Computed values

At the PET-OMAD-S (machine-learned potential) level, anti-Th3P4-type La4Sb3 (-1.6% uniaxial strain along [111]) shows a volume of 31 Å³ per atom. When unstrained La4Sb3 (I-43d) is measured, the volume is 32.08 Å³/atom (diffraction). According to r2SCAN+D3(BJ), a 2D slab of BiSbSe3 (-1% uniaxial strain along a shortest lattice vector) (remark: doubtful) has an ionization potential of 5.9 eV.